First-principles data

Within DFT-PBE, In₄AlGa₃N₇P (Pm, No. 6) is found to have a lattice constant a of 8.131 Å, a lattice constant b of 3.456 Å, a lattice constant c of 8.346 Å, a density of 5.845 g/cm³, a mean distance to the nearest neighbour of 2.044 Å and a β of the conventional cell of 92.92 °.

Within DFT (LDA), hafnium nitride (HfN) (P6₃/mmc, No. 194) (remark: doubtful) is found to have a mean Fermi velocity of 5.108 10⁵ m/s.

β-Nb₂N (P3̄1m, No. 162) ((0001) in-plane biaxial strain of -1.2%) was studied in PET-OMAD-S (machine-learned potential), where its volume equals 13 Å³ per atom.

Within HSE06@PBE, Na₃AsS₄ (I4̄3m, No. 217) is found to have a theoretical band gap of 2.7 eV.

In experiments on ScN (Fm-3m), the volume is 10.94 Å³/atom (diffraction). Within revTPSS, h-ScN (P6₃/mmc, No. 194) is found to have a volume of 14 Å³ per atom.

tungsten molybdenum nitride (W₅MoN₆) (P6̄m2, No. 187) (at 5 GPa) was studied in DFT-PBE, where its theoretical band gap equals 0.0 eV.

Experiment gives unstrained SrTiO3 (Pm-3m) a density of 5.13 g/cm³ (synthetic). Within DFT-PBE, strontium titanium oxide (SrTiO₃) (R3m, No. 160) ((112̄0) in-plane biaxial strain of +1.5%) is found to have a lattice constant c of 6.963 Å and a density of 4.832 g/cm³.

As measured, TiO2 (anatase, I41/amd) has a smallest direct gap of 3.5 eV. titanium oxide (TiO₂) (P3₂21, No. 154) was studied in HSEsol, where its theoretical smallest direct gap equals 5.024 eV.

potassium titanium manganese fluoride (K₆TiMn₂F₁₈) (P3̄m1, No. 164) was studied in PBE+U, where its lattice constant a equals 10.70 Å and its lattice constant c equals 4.903 Å.

Within DFT (LDA), TiNb (I41/amd) is found to have a density of states within about 0.2 eV of the Fermi level of 1.701 states/eV per atom.

Within revTPSS, Ta₂GaC MAX phase is found to have a density of states within about 0.2 eV of the Fermi level of 0.367 states/eV per atom.

Within DFT-PBE, ordered Sn₀.₅Si₀.₅O₂ (I4̄, No. 82) is found to have a volume of 19 Å³ per atom.

intermetallic CoCu (P6₃/mmc, No. 194) ((0001) in-plane biaxial strain of +1.5%) was studied in DFT-PBEsol, where its volume equals 11 Å³ per atom.

Within optB86b-vdW+U, tantalum tungsten oxide (TaWO₄) (Cmmm, No. 65) (at 5 GPa) is found to have a density of states within about 0.2 eV of the Fermi level of 0.471 states/eV per atom.

Within MACE-MPA-0 (machine-learned potential), lead nickel nitride (Pb₂NiN₂) (I4/mmm, No. 139) is found to have an energy of formation of 0.6 eV per atom.

sodium lithium cobalt oxide (NaLiCo₂O₃) (P2₁2₁2₁, No. 19) was studied in PBE+U, where its energy of formation equals -1.5 eV per atom.

Within AM05, copper scandium aluminum oxide (Cu₂ScAlO₄) (P3̄m1, No. 164) is found to have a volume of 11 Å³ per atom.

Within SevenNet-0 (machine-learned potential), intermetallic FeNi₂ (I4/mmm, No. 139) ((001) in-plane biaxial strain of +0.8%) is found to have a volume of 11 Å³ per atom.

Ba2ZrTiO6 (Fm-3m) (-1.6% biaxial strain in the (110) plane) was studied in DFT-PBE, where its volume equals 14 Å³ per atom.

Within WC, MgHgTe2 (P3m1) is found to have an elastic constant C13 of 27.08 GPa, an elastic constant C33 of 59.11 GPa, an elastic constant C44 of 8.99 GPa, a Poisson's ratio (Hill average) of 0.367, a longitudinal speed of sound in a polycrystal of 3.043 km/s and a transverse speed of sound in a polycrystal of 1.394 km/s.

Within DFT-PBE, ordered IrGe₀.₂₅Si₀.₇₅ (R3, No. 146) is found to have a volume of 14 Å³ per atom.

Within MACE-MPA-0 (machine-learned potential), strontium tantalum zinc antimonide (SrTaZn₄Sb₄) (P2/m, No. 10) is found to have an energy of formation of -0.1 eV per atom.

Co2PdPtCu4 (P4mm) (on the lattice of Co2NiPtCu4) was studied in DFT-PBE, where its mean distance to the nearest neighbour equals 2.525 Å and its mean distance from the Pd site to its 12 nearest neighbours equals 2.620 Å.

Ti₂Sn₂S₅Te₃ (Pm, No. 6) was studied in DFT (LDA) (remark: doubtful: it includes the strain energy of another functional's geometry), where its energy of formation equals -0.7 eV per atom.

SnGe₃Se₂Te₂ (Pm, No. 6) was studied in rev-vdW-DF2, where its volume equals 27 Å³ per atom.

Within DFT (LDA), barium sodium sulfide (BaNa₂S₂) (P3̄m1, No. 164) is found to have an elastic constant C13 of 30.03 GPa, an elastic constant C33 of 65.35 GPa, an elastic constant C44 of 27.30 GPa, a Poisson's ratio (Hill average) of 0.268, a longitudinal speed of sound in a polycrystal of 4.791 km/s and a transverse speed of sound in a polycrystal of 2.699 km/s.

Within optB88-vdW, Ti4NbN5 (C2/m) (+2.25% biaxial strain in the (100) plane, other dimensions held) is found to have a density of states within about 0.2 eV of the Fermi level of 0.471 states/eV per atom.

Within DFT-PBE, zinc-blende VN (remark: not the ground state) is found to have a net moment of 0.4 μB per atom.

zinc sulfide (ZnS) (P3m1, No. 156) ((0001) in-plane biaxial strain of -3.6%) was studied in DFT-PBE, where its energy relative to the unstrained cell equals 26.12 meV/atom and its mean in-plane stress, positive in tension equals -5.823 GPa.

Within MACE-MPA-0+D3(BJ) (machine-learned potential), scandium indium aluminum nitride (ScInAl₂N₄) (P3m1, No. 156) is found to have a volume of 13 Å³ per atom.

titanium tungsten oxide (TiWO₅) (Pm, No. 6) ((001) in-plane biaxial strain of +2%) was studied in DFT (r2SCAN), where its hole mass (harmonic mean over directions) equals 2.073 m_e, its energy relative to the unstrained cell equals 13.63 meV/atom and its mean in-plane stress, positive in tension equals 9.325 GPa.

SiO₂ (C222₁, No. 20) ((001) in-plane biaxial strain of +2%) was studied in BKS (force field), where its energy relative to the unstrained cell equals 2.760 meV/atom and its mean in-plane stress, positive in tension equals 1.774 GPa.